OsC4O4 (Ibam) by r2SCAN+rVV10 → mean atomic volume 15.1 A^3/atom [measured: OsC4O4 (P21/c): volume = 15.84 Å³/atom (diffraction)]
ordered BeSe$_{0.25}$Te$_{0.75}$ (P$\bar{4}$m2), at 4 GPa by GFN1-xTB (tight binding) → mean atomic volume 19.5 A^3/atom
scheelite-type YVO$_4$, -3% biaxial strain in the (100) plane by rev-vdW-DF2 → mean atomic volume 11.5 A^3/atom [measured: unstrained YVO4 (I41/amd): volume = 13.28 Å³/atom (diffraction)]
YNiSiN (P4/nmm) by r2SCAN → mean atomic volume 13.5 A^3/atom
FeF$_4$ (Cmmm), -0.75% uniaxial strain along [100] by rVV10 (remark: not the ground state) → mean atomic volume 12.6 A^3/atom
Ca$_3$MgPAsI$_2$ (Pm) by PET-MAD-S 1.6+D3(BJ) (machine-learned potential) → mean atomic volume 28.7 A^3/atom
NaLiCuPS$_4$ (I$\bar{4}$) by r2SCAN → mean atomic volume 19.6 A^3/atom
Ba$_3$Pd$_3$Zn$_3$GaSi$_2$ (Cm) by PBEsol → mean atomic volume 23.1 A^3/atom
MgLa$_2$InN (P4/mmm) by PBEsol → mean atomic volume 23.2 A^3/atom
CoNi$_3$ (P4/mmm) by HSE06 → mean atomic volume 11.0 A^3/atom
VPd$_5$ (Cmmm) by PBEsol → mean atomic volume 14.2 A^3/atom
Mg2Cd3ZnS6 (P-4m2) by PET-MAD-S 1.6 (machine-learned potential) → mean atomic volume 23.4 A^3/atom
Hf$_4$S$_3$Se$_3$Te$_2$ (P3m1) by rVV10 → mean atomic volume 26.2 A^3/atom
ordered PbSe$_{0.75}$Te$_{0.25}$ (C2/m) by LDA → mean atomic volume 28.2 A^3/atom
VWRhPd (Pmmm) by HSE12 → mean atomic volume 14.0 A^3/atom
PbSn (Pmna) by PET-OMAD-S (machine-learned potential) → mean atomic volume 37.9 A^3/atom